First-principles data

We ran DFT-PBE on a (11-20) slab of Hg (space group P6/mmm, No. 191) (11.2 Å thin film) and found that its surface energy is 0.1 J/m2. When a freestanding sheet of CuAlSe2 (space group Amm2, No. 38) (2 monolayers) is calculated with DFT-PBE (remark: doubtful), the work function is 4.3 eV. We ran DFT (LDA) on a freestanding sheet of ordered In0.5Ga0.5Se (space group P-3m1, No. 164) (4 monolayers) and found that its calculated smallest direct gap is 0.610 eV. We ran DFT-PBE on V(As)^0 (8-fold site) in WAs2 (space group C2/m, No. 12) (36-atom supercell, As-rich conditions) and found that its formation energy is 1.9 eV. When a (100) film of ThPd2Si2 (about 10 Å thick, with Fe for the outermost Pd) is calculated with DFT (LDA), the calculated band gap is 0.0 eV. We ran DFT (LDA) on a (100) slab of Cu2Zn (space group C2/m, No. 12) (7.9 Å thin film) and found that its work function is 4.5 eV. We ran DFT (r2SCAN) on Co4SiGe3 (space group R3) and found that its highest zone-centre vibration of the computed cell is 395.5 cm⁻¹ and its energy of mixing from CoSi and CoGe in the P213 structure is 20.05 meV/atom. When P substituting for S in MoSSe (space group R3m) (under -3% of biaxial strain in the (0001) plane (on the ordered crystal's own axes), 1 in 12) is calculated with DFT (LDA), the calculated widest gap near the Fermi level is 0.513 eV and the calculated gap between filled and empty levels is 0.000 eV. Measurements on MoSSe (P3m1) find an optical gap of 1.68 eV (film, 1 layer, photoluminescence).